Computed values

PW91 gives a 2D form of HfSSe [P3m1, #156] (4L) (remark: doubtful) an electron affinity of 5.12 eV.
DFT-PBEsol predicts that the (11-20) facet of AlBN2 [R3m, #160] (5.7 Å thick film) has a VBM depth below vacuum of 5.30 eV.
DFT-r2SCAN predicts that the (010) facet of ZrTiSi4 [Amm2, #38] (7.2 Å thick film) has a work function of 4.42 eV.
DFT-PBE gives a 2D form of 1T-HfS2 [P-3m1, #164] (1-layer-thick film) an electron affinity of 5.24 eV.
HSE06@PBE gives orthorhombic tridymite (SiO2) [C2221, #20] a calculated minimum direct energy gap of 7.448 eV. Experiment gives SiO2 (P42/mnm) an optical gap of 8.75 eV (single crystal, 290 K, optical absorption threshold).
DFT-PBEsol gives the (001) facet of scheelite-type AgReO4 (5.7 Å thick film) a VBM depth below vacuum of 7.06 eV.
DFT-PBE predicts that the (110) surface of C [Fd-3m] (20.1 Å film, hydrogen-capped) has an electron affinity of 1.00 eV.
DFT-PBE predicts that a sheet of Nb2O5 [P21/m] (1 layer) has a VBM depth below vacuum of 9.31 eV. Measurements on Nb2O5 (phase not stated) find an ionisation energy of 7.79 eV.
DFT-r2SCAN gives the (010) surface of SnSi2N4 [P21/m] (4.6 Å film) a VBM depth below vacuum of 5.88 eV.
r2SCAN+D4 gives a sheet of Bi3SbSeTe5 [Pm] (1 layer) (remark: doubtful) a VBM depth below vacuum of 5.47 eV.
HSE06@PBE predicts that the (11-20) facet of AlGaN2 [P3m1, #156] (6.3 Å thick film) has a VBM depth below vacuum of 6.73 eV.
DFT-PBE predicts that the (110) facet of rock salt LaSb [Fm-3m, #225] (6.8 Å thick film) has a work function of 3.50 eV.